DFT results

| Crystal | Space group | experiment | Method | Average volume per atom [Å3/atom] |
|---|---|---|---|---|
| Cs3Bi2I6Cl3 | P-3m1 | - | r2SCAN+rVV10 | 41.7 |
| C8H8CoN4O2S2 | P21/c | - | r2SCAN+rVV10 | 10.9 |
| TiRhAu | Cmcm | - | r2SCAN | 15.7 |
| KYHP3O10 | P-1 | - | r2SCAN | 12.8 |
| LaCuSi | P-6m2 | LaCuSi (P63/mmc): volume 21.41 Å³/atom (diffraction) | r2SCAN | 21.4 |
| Nb2V4Au3C3 | C2/c | - | r2SCAN | 13.2 |
| K2GaCl4F | P4/mmm | - | r2SCAN+rVV10 | 24.6 |
| Ba3ZrIr2O9 | P63/mmc | - | r2SCAN | 13.9 |